DFT results

orthorhombic Y3Os (Pnma), (031) facet by r²SCAN → E_surf 1.1 J m⁻²
Cs2SiP2 (Ibam) by r²SCAN → calculated energy band gap 1.6 eV
TaB (Cmcm), (001) surface by GGA-PBEsol → vacuum work function 3.7 eV [measured: TaB (Cmcm): work function = 2.9 eV]
tetragonal Ag2GaBSe4 (I-4), anion: Se by r²SCAN → hydrolysis reaction energy ΔE for H2Se generation -1.32 eV per H₂O
Fe8Ga (R-3) by r²SCAN → largest site-resolved magnetic moment 2.78 μ_B, magnetisation μ_0M 2.22 T, magnitude of the spin polarisation P at the Fermi energy 34 %, min(E_non-FM) − E_FM 263 meV per magnetic atom
rhombohedral HgAsP (R3m) by HSE → calculated energy band gap 0.9 eV
orthorhombic YAlSi (Cmcm) by revTPSS → net magnetic moment μ 0.0 μ_B/atom
MnF2 (Pbcn), (111) surface by r²SCAN+U → E_surf 0.6 J m⁻²
orthorhombic InGaO3 (Pnma), treated as non-magnetic by r²SCAN+U → ΔH_f -2.0 eV/atom
orthorhombic Fe3O4 (Cmcm) by r²SCAN+U → magnetization allowing for noncollinear spins 0.00 T, net moment per magnetic atom from an unconstrained noncollinear calculation 0.00 μ_B
Na2Al2TeS3 (C2) by derived from r²SCAN and from the RPA on the volume (on PBEsol's orbitals) → RPA contraction 0.8 %
Ba2CuO2Cl (R-3m) by HSE → calculated energy band gap 3.9 eV
triclinic Sr2Se3 (P-1) by r²SCAN+rVV10 → ΔH_f -1.8 eV/atom
Ca4Al6O12S (I-43m), (100) surface by r²SCAN (remark: perhaps lowered by a distortion) → E_surf 1.6 J m⁻²
hexagonal EuGe3 (P6_3/mmc) by r²SCAN → atomic volume 22 Å³/atom
Ti3AlC2 MAX phase, temperature: 300 by a constant relaxation time in r²SCAN → Seebeck coefficient α (no doping, 300 K) 12 μV K⁻¹
fcc YH2 by r²SCAN → modulus of elasticity in shear 58 GPa, E-modulus 143 GPa [measured: shear modulus = 56.6 GPa (polycrystal, resonant ultrasound spectroscopy), Young's modulus = 139 GPa (polycrystal, resonant ultrasound spectroscopy)]
orthorhombic BaCaMgP2 (Cmc2_1), (010) facet by r²SCAN+rVV10 → E_surf 0.9 J m⁻²
orthorhombic La3Co2Sn7 (Cmmm) by r²SCAN → modulus of elasticity in shear 40 GPa, E-modulus 102 GPa
tetragonal V3Ru4Si (P4/mmm), (100) facet by r²SCAN → E_surf 2.5 J m⁻²
monoclinic AsTe2 (C2/m) by rev-vdW-DF2 → atomic volume 29 Å³/atom
WFe2 Laves phase by r²SCAN → α_V/3 at 300 K (r2SCAN, full QHA) 5.5 10⁻⁶/K, degree of cancellation of the positive thermal expansivity contribution by negative-γ phonon modes at T = 300 K (r2SCAN meta-GGA) 0.00 %
monoclinic ordered Mg0.8Hg0.2O (C2/m) by HSE → calculated direct band gap 3.49 eV
triclinic NdBO3 (P-1) by r²SCAN → mass per unit volume 5.52 g cm⁻³, energy relative to competing phases 6 meV/atom
tetragonal NdZnAsO (P4/nmm), (102) facet by r²SCAN+rVV10 (remark: 4f levels left out) → ionization potential (IP) 3.9 eV
In2TeS4 (I4/m) by HSE → calculated direct band gap 2.63 eV
orthorhombic VO (Pmmn) by spin-polarised G₀W₀@HSE06 → onset of empty d states above E_C in HSE06-based G0W0 0.43 eV
rhombohedral CaGeF6 (R-3) by r²SCAN → mass per unit volume 3.28 g cm⁻³, energy relative to competing phases -38 meV/atom, cohesive energy per atom 4.71 eV/atom
Mg2InPN4 (Pmn21) by AFQMC on cohesion (with the RPA's size correction) → auxiliary-field QMC cohesive energy E_coh 4.439 eV/atom, correlation share of E_coh 46 %
monoclinic ordered Hg0.5Cd0.5Se0.5S0.5 (Cc) by r²SCAN → modulus of elasticity in shear 15 GPa, E-modulus 42 GPa
BaSrO2 (Fd-3m) by r²SCAN → mass per unit volume 5.51 g cm⁻³, energy relative to competing phases 29 meV/atom
rhombohedral ScNbN2 (R-3m) by r²SCAN → bulk elastic modulus 270 GPa